Calculated properties

According to PBE0, beta-BeI₂ (remark: it relaxed far from the starting structure) has a formation energy of -0.7 eV per atom. When BeI2 (phase not stated) is measured, the formation enthalpy is -188.7 kJ/mol (298 K).
According to DFT-PBE, α-MoO₃ (remark: it relaxed far from the starting structure) has a formation energy of -1.9 eV per atom. Experiment gives it a formation enthalpy of -180.3 kcal/mol (orthorhombic MoO3 type, 298 K).
According to MS2, Tl₃TaS₄ (I-43m, No. 217) has a formation energy of -0.7 eV per atom.
At the DFT-PBE level, PbAlO(BO3) (Pnma) shows a formation energy of -2.3 eV per atom.
According to optB86b-vdW, La₃CuGeSe₇ (P6₃, No. 173) has a formation energy of -1.4 eV per atom.
According to hybrid DFT (HSE06), chalcopyrite AgInSe2 (I-42d) has a formation energy of -0.6 eV per atom. In the lab, AgInSe2 (I-42d) shows a formation enthalpy of -241.8 kJ/mol.
According to revPBE+D3, YB₄ (P4/mbm, No. 127) has a formation energy of -0.7 eV per atom. When it is measured, the formation enthalpy is -261.7 kJ/mol (UB4 type, 298 K, reaction calorimetry with Pt).
At the r2SCAN+D4 level, YbAgGe (P-62m) shows a formation energy of -0.6 eV per atom.
At the vdW-DF2 level, BaIn₂O₄ (P2₁/c, No. 14) shows a formation energy of -2.1 eV per atom.
At the RPA level, orthorhombic Sb2Se3 (Pnma) (on the r2SCAN+rVV10 structure) shows a formation energy of -0.3 eV per atom. Experimentally, Sb2Se3 (Pnma) has a formation enthalpy of -30.5 kcal/mol (298 K, high-temperature calorimetry).
At the DFT (r2SCAN) level, K4Nb6O17 (Pna21) shows a formation energy of -2.8 eV per atom.
At the r2SCAN+rVV10, corrected for spin-orbit coupling level, δ-CsPbI₃ (Pnma, No. 62) shows a formation energy of -1.1 eV per atom. When CsPbI3 (Pnma) is measured, the formation enthalpy is -538.9 kJ/mol (solution calorimetry in DMSO).
According to BEEF-vdW, with its ensemble's spread, Y₅Sn₃ (P6₃/mcm, No. 193) has a formation energy of -0.7 eV per atom. Measurements on it find a formation enthalpy of -582.4 kJ/mol, or -0.7545 eV/atom (calorimetry).
According to BLYP, olivine-type LiMgPO₄ has a formation energy of -2.6 eV per atom.
According to LAK, GdAg₂ (I4/mmm, No. 139) has a formation energy of -0.1 eV per atom.
According to r2SCAN-L, KSb (P2₁/c, No. 14) has a formation energy of -0.6 eV per atom. When KSb (P21/c) is measured, the formation enthalpy is -82.42 kJ/mol (298.15 K, National Bureau of Standards selected value).